## BeAg2TiSe4 [I-4, #82]
DFT-r2SCAN results
mean atomic volume: 23 Å3/atom

## AgAlO2 [I-42d, #122]
DFT-r2SCAN results
mean atomic volume: 13 Å3/atom
experiment: AgAlO2 (P63/mmc): volume = 11.09 Å³/atom (diffraction)

## Ga3BP4 [R3m, #160]
MACE-MPA-0 (machine-learned potential) results
mean atomic volume: 18 Å3/atom

## rock salt CdS [Fm-3m, #225], biaxial ε∥ = +1%, (110) plane
DFT (LDA) results
mean atomic volume: 20 Å3/atom
experiment: unstrained CdS (F-43m): volume = 24.81 Å³/atom (diffraction)

## MgBiSbF12 [P1], +1.5% biaxial strain in the (001) plane
r2SCAN+rVV10 results
mean atomic volume: 13 Å3/atom

## Ta3Cr [P4/mmm, #123]
WC results
mean atomic volume: 16 Å3/atom

## BaAu2 [P6/mmm, #191]
DFT-PBEsol results
mean atomic volume: 27 Å3/atom
experiment: volume = 27.44 Å³/atom (diffraction)

## Zr2AuCu [Cmmm, #65]
DFT-PBEsol results
mean atomic volume: 18 Å3/atom

## tetragonal PbTiO3 [P4mm], +1% biaxial strain in the (100) plane
DFT-PBEsol results
mean atomic volume: 13 Å3/atom
experiment: unstrained PbTiO3 (P4mm): volume = 12.68 Å³/atom (298 K, diffraction)

## LaAu2Zn2 [I4/mmm, #139]
WC results
mean atomic volume: 20 Å3/atom

## IrCd2 [Fm-3m, #225]
PET-OMAD-S (machine-learned potential) results
mean atomic volume: 21 Å3/atom

## Ge5Si3 [Cm]
PET-OMat-S (machine-learned potential) results
mean atomic volume: 22 Å3/atom

## B2NP [R3m, #160]
DFT-r2SCAN results
mean atomic volume: 9 Å3/atom

## CoNiSi2 [Pmc21, #26]
DFT-PBEsol results
mean atomic volume: 12 Å3/atom

## Cd5ZnSSe5 [R3, #146], biaxial ε∥ = +1%, (0001) plane
DFT-PBEsol results
mean atomic volume: 27 Å3/atom

## InGa2N2As [Imm2, #44], biaxial ε∥ = +1.5%, (001) plane
DFT-r2SCAN results
mean atomic volume: 16 Å3/atom

## BaMg4Ga2Al [P4/mmm, #123]
vdW-DF3-opt1 results
mean atomic volume: 25 Å3/atom

## Ni2CuZn [C2/m, #12]
DFT-PBEsol results
mean atomic volume: 11 Å3/atom

## Fr6Se2IBr [P-6m2, #187]
PET-MAD-S 1.6 (machine-learned potential) results
mean atomic volume: 60 Å3/atom

## Cu2MgSiSeSTe2 [Cm, #8]
HSE12+SOC results
mean atomic volume: 24 Å3/atom

## Cs2MgH4 [I4/mmm, #139], ε_[100] = -1.6%, uniaxial
AM05 results
mean atomic volume: 20 Å3/atom
experiment: unstrained Cs2MgH4 (Pnma): volume = 23.59 Å³/atom (diffraction)

## Ag2CdGeS2Te2 [Fmm2, #42]
PET-OMat-S (machine-learned potential) results
mean atomic volume: 28 Å3/atom

## CsLaPbF6 [P3]
DFT-HSE06 results
mean atomic volume: 17 Å3/atom

## Al5As3P2 [R3m, #160]
PBE0 results
mean atomic volume: 22 Å3/atom